monoclinic Sn2SiGeN4 in Cm, No. 8 was studied in r2SCAN+D3(BJ), where its volume per atom equals 13.1 Å^3/atom.

tetragonal Fe4Co2SnSi in P-4m2, No. 115 was studied in r²SCAN, where its lattice parameter along the a axis equals 4.064 Å and its cell length c equals 5.854 Å.

orthorhombic ZnIn2Se2S2 in Cmm2, No. 35 was studied in vdW-DF, where its S-wave velocity of the polycrystalline material equals 2.110 km s⁻¹ and its ΘD (elastic) equals 229.7 K.

Within GGA-PBEsol, the (11-20) surface of trigonal RbHgTlCl6 in P312, No. 149 (10.2 Å thick layer) is found to have an electron affinity of 5.16 eV.

Within HSE, a 2D sheet of monoclinic MnSnSe4 in P2/m, No. 10 (1-layer slab) is found to have a maximum local spin moment of 3.749 Bohr magnetons.

A sheet of Hf2S3Te in C2/m (3 layers) was studied in HSE06+D3, where its electron affinity equals 4.90 eV.

tetragonal Zr2RuZn in P4/mmm, No. 123 was studied in HSE (remark: doubtful), where its Fermi-surface average of vF equals 4.277 10⁵ m/s.

cubic Co2FeGe in Pm-3m, No. 221 was studied in MS-PBEl, where its net spin moment equals 1.49 μ_B/atom. When Co2FeGe (Fm-3m) is measured, the saturation moment per atom is 1.498 μB (polycrystal, saturation magnetization).

The (100) surface of CaMnRuGe2 in I-4m2 (8.0 Å film) was studied in HSE, where its net spin moment equals 0.70 μ_B/atom.

orthorhombic ZnCdHg8S4Se6 in C222, No. 21 was studied in r²SCAN, where its enthalpy of mixing ΔH_mix from the I-4m2 end members CdHg4S2Se3 and ZnHg4S2Se3 equals -3.310 meV per atom.

Within HSEsol, a 2D sheet of monoclinic Hf5SSe9 in Cm, No. 8 (1-layer slab) is found to have a calculated smallest direct gap of 1.398 eV.

Within SevenNet-0 (machine-learned potential), the (110) surface of tetragonal Pb4SSe2Te in P4/mmm, No. 123 (9.2 Å thick layer) is found to have a surface formation energy of 0.15 J m-2.

Within DFT-LDA, the (010) surface of monoclinic CaPdGe in P21/c, No. 14 (5.7 Å thick layer) (remark: doubtful: it includes the strain energy of another functional's geometry) is found to have a surface formation energy of 1.30 J m-2.

A 2D sheet of monoclinic ScSb3Se4Te2 in Pm, No. 6 (2 ML) was studied in r2SCAN+D3(BJ) (remark: doubtful), where its VBM depth below vacuum equals 3.88 eV.

Within optB88-vdW, the (100) surface of orthorhombic Ta2VRu5 in Pbam, No. 55 (13.3 Å thick layer) is found to have a WF of 4.38 eV.

Within BLYP, CsCl-type RhIn is found to have an electronic DOS in a window of about ±0.4 eV centered on the Fermi energy of 0.512 states/eV per atom.